Li$_{2}$HfS$_{3}$ (C2/m)
functional: DFT-r2SCAN
hole effective mass along the b axis: 0.77 mₑ
m*$_{h}$,a: 0.80 mₑ
effective hole mass along the ab-plane normal: 1.1 mₑ

Au$_{4}$InGaSn$_{2}$ (Imma)
functional: DFT-r2SCAN
electronic density of states N(E$_{F}$) with SO coupling: 0.43 per eV per atom

LaIn$_{5}$ (Immm)
functional: DFT-r2SCAN
electronic density of states at the Fermi level N(E$_{F}$): 0.44 per eV per atom

Ag$_{2}$Cl$_{13}$ (P$\bar{1}$)
functional: DFT-HSE06
maximum absolute local magnetic moment on Ag (atomic-sphere integration): 0.18 μB
maximum absolute local magnetic moment on Cl (atomic-sphere integration): 0.13 μB

NaCHN$_{4}$·H$_{2}$O (Pmma)
functional: r²SCAN+rVV10
volume: 10 Å3/atom
measured: volume 10.64 Å³/atom (diffraction)

Cs$_{3}$NpO$_{2}$Cl$_{4}$ (C2/c)
functional: r²SCAN+U
magnetic moment on the neptunium atom: 1.55 μB
magnetic moment on the oxygen atom: -0.08 μB

Cu3VO4 (I-42m)
functional: DFT-r2SCAN
absolute value of the nuclear quadrupole coupling constant of oxygen: 0.119 MHz
highest nuclear quadrupole resonance frequency of oxygen: 0.035 MHz

C$_{10}$H$_{8}$I$_{3}$N$_{2}$Sb (P$\bar{1}$)
functional: r²SCAN+rVV10
K/μ: 2.17
longitudinal speed of sound: 2.88 km s⁻¹
S-wave velocity V$_{S}$: 1.54 km s⁻¹
average sound velocity: 1.72 km s⁻¹
T$_{D}$: 207 K
amorphous limit of the lattice thermal conductivity: 0.54 W m⁻¹ K⁻¹

Hf$_{4}$Ni$_{3}$P$_{8}$ (P$\bar{4}$m2)
functional: DFT-r2SCAN
abs. cross section per particle volume (small sphere in water, 400–700 nm): 14 μm²/μm³
abs. cross section per particle volume (small sphere in water, 700–1350 nm): 4.4 μm²/μm³

Rh$_{2}$IrO$_{6}$ (Pnnm)
functional: DFT-r2SCAN
electronic density of states N(E$_{F}$) with SO coupling: 0.51 per eV per atom
cohesive energy E$_{c}$ including the spin-orbit interaction: 4.67 eV atom⁻¹

CsGaO$_{2}$ (Cmce)
functional: r²SCAN shifted to the HSE06 gap
direct-transition absorption onset at α = 1 × 10⁴ cm⁻¹: 5.00 eV
theoretical absorption edge offset above E$_{g}$: 0.24 eV
direct-transition absorption onset at α = 10 × 10⁴ cm⁻¹: 5.76 eV
α$_{dir}$(589 nm): 0.00 per μm
ideal PCE at 0.5 μm absorber thickness (direct transitions only): 0.0 %

InTeSe$_{3}$ (P2$_{1}$/m)
functional: r²SCAN+rVV10
electronic density of states at the Fermi level N(E$_{F}$): 0.10 per eV per atom

stillwellite-type BaBPO$_{5}$
functional: DFT-r2SCAN
effective mass of conduction electrons within the a–b plane: 0.49 mₑ
m$_{e}$* along c: 0.52 mₑ

Rb$_{2}$GdCl$_{5}$ (Pnma)
functional: r²SCAN+rVV10
Bader volume averaged over Rb sites: 26.2 Å3
Bader volume averaged over Gd sites: 16.3 Å3
Bader volume averaged over Cl sites: 31.8 Å3

LaYRh$_{6}$B$_{4}$ (Pmmm)
functional: DFT-r2SCAN
ε$_{2}$^inter(0.5 eV): 40
ε$_{2}$^inter(0.75 eV): 34
ε$_{2}$^inter(1 eV): 26
ε$_{2}$^inter(1.25 eV): 28
ε$_{2}$^inter(1.5 eV): 26
ε$_{2}$^inter(2 eV): 16

AgZn4Ga4 (I4/mmm)
functional: DFT-r2SCAN
Ga 4p electron count per atom (filled states): 2.5
normalized first moment of the occupied Ga 4p projected density of states about E$_{F}$: -4.32 eV